Calculated properties

r2SCAN, from the Fermi surface predicts that Al$_2$Mn [P4/mmm] has an average plasma frequency of 3.90 eV.
r²SCAN predicts that the perovskite calcium iridate (121) surface has a vacuum work function of 5.07 eV.
r²SCAN gives Sn$_{16}$PtCa$_7$O$_{32}$ [P1] a net magnetization of 0.00 μ_B/atom.
r²SCAN predicts that BaMnB2O5 [P21/c] has a computed VBM–CBM gap of 2.63 eV.
HSEsol predicts that GaSc$_3$Cs$_4$P$_8$S$_{28}$ [C2] has a heat of formation of -0.90 eV per atom.
HSE06+D3 predicts that Ga$_4$CdSb$_4$S [R3m] has a net magnetization of 0.00 μ_B/atom.
RPBE predicts that the rhodium diselenide (101) surface [Pnma] (remark: on (101), C next to Rh, H to Rh and Se) has a dissociative adsorption barrier of gas-phase CH$_4$ (RPBE) of 1.52 eV and a transition-state energy E$_{TS}$ for dissociative adsorption of CH$_4$ with the RPBE functional of 1.52 eV.
r2SCAN+rVV10 predicts that Au$_4$Pd$_3$ [Immm] has a shear modulus μ of 44 GPa and an E of 121 GPa.
vdW-DF3-opt2 predicts that InBiS [C2/m] has a volume per atom of 29.4 Å³ per atom.
r²SCAN gives TaLi$_4$O$_5$ [I4/m] a shear modulus μ of 66 GPa and an E of 160 GPa.
r²SCAN predicts that Y$_2$CaNS$_2$ [P-3m1] has a shear modulus μ of 69 GPa and an E of 169 GPa.
r²SCAN gives WInO$_2$ [R-3m] a net magnetization of 0.00 μ_B/atom.
r2SCAN, against HSE06's band edges predicts that Ti on Ga's site in GaTaO4 [Pnc2] has a donor ionization energy of 1.21 eV, an acceptor ionisation energy (E$_A$ − E$_V$) of 4.63 eV and a depth ΔE of the deepest defect level from the closer of E$_c$ and E$_v$ of 1.21 eV.
HSE06 with spin-orbit coupling where it matters, at 300 K gives Ca3CrN4 [Pmn21] a density of states effective mass for electrons m$_{de}$ with the HSE06 hybrid functional of 4.73 m_0.
r²SCAN gives Hg$_3$Pd$_2$Tm$_3$ [P-62m] (remark: 4f moments left out) a net magnetization of 0.00 μ_B/atom.
r2SCAN+rVV10 gives molybdenum(III) sulfide [P2$_1$/m] (remark: the magnetic order is undecided) a net magnetization of 0.03 μ_B/atom.
r²SCAN predicts that $\mathrm{Li_{i}}$ in YSi$_3$ [I4/mmm] has a Li–host binding energy for a single guest atom of -0.24 eV, an insertion voltage for a single Li atom of -0.24 V, an excess volume of the cell with one added Li atom over the pristine cell of 12.2 Å^3 and a Li-induced change in net cell magnetic moment (one atom added) of 0.00 μ_B.
r2SCAN+rVV10 predicts that the Na$_2$Sb$_3$Te$_6$ (001) surface [C2/m] has an E$_{surf}$ of 0.34 J m⁻².
r²SCAN predicts that Bi$_2$Pd$_3$Ba [C2/m] has a net magnetization of 0.00 μ_B/atom.
r2SCAN+rVV10 gives the Ac$_4$TlTe$_3$ (105) surface [I4/mmm] a vacuum work function of 2.90 eV.
the study of a defect (r2SCAN, along one configuration coordinate) predicts that $\mathrm{Ca_{Y}}$ in tetragonal yttrium oxide fluoride [P4/nmm] has a full width at half-maximum (FWHM) of the defect-related PL band at room temperature of 0.74 eV and a total Huang-Rhys (HR) factor of the defect centre of 31.3.
r²SCAN predicts that Ni$_2$ZrCaAs$_2$ [P6$_3$/mmc] has a ρ of 6.29 g/cc, a formation energy ΔE$_{cp}$ relative to the most competing phases of -16 meV/atom, a cohesive energy of the solid of 4.77 eV per atom and a DOS at E$_F$ of 0.36 per eV per atom.
HSE06 gives Pb$_3$CaTe$_4$ [R-3m] a computed direct gap E$_g$^dir of 1.44 eV.
r²SCAN predicts that BaBi2O4 [C2/c] has a ρ of 6.69 g/cc, a formation energy ΔE$_{cp}$ relative to the most competing phases of 31 meV/atom and a cohesive energy of the solid of 4.37 eV per atom.
r²SCAN gives Ir$_2$LiO$_6$ [P321] a shear modulus μ of 121 GPa and an E of 304 GPa.
RPBE predicts that the Ni$_5$YSi$_3$ (100) surface [Pnma] has a RPBE molecular adsorption energy of N$_2$ of -0.65 eV.
r²SCAN gives Co$_4$Fe$_5$Ge [C2/m] a shear modulus μ of 109 GPa and an E of 274 GPa.
As measured, BaMg2Ge2 (I4/mmm) has a volume of 24.71 Å³/atom (diffraction). r2SCAN+rVV10 predicts that BaMg2Ge2 [I4/mmm] has a volume per atom of 24.4 Å³ per atom.
r2SCAN+rVV10 predicts that GdK$_3$Br$_3$Cl$_3$ [R3] has a ρ of 2.99 g/cc, a formation energy ΔE$_{cp}$ relative to the most competing phases of 46 meV/atom and a cohesive energy of the solid of 3.79 eV per atom.
r2SCAN+rVV10 gives Cu$_3$CsO$_2$ [P-3m1] a ρ of 4.88 g/cc, a formation energy ΔE$_{cp}$ relative to the most competing phases of 6 meV/atom and a cohesive energy of the solid of 3.96 eV per atom.
r²SCAN gives neutral $\mathrm{V_{Co}}$ in Co$_3$MnGe$_2$ [P-3m1] (Co-rich) an E$_f$ of 0.54 eV.
r2SCAN+rVV10 gives Nd5SnTe5 [C2/m, no. 12] a formation energy of the most stable exchange antisite pair of 0.87 eV.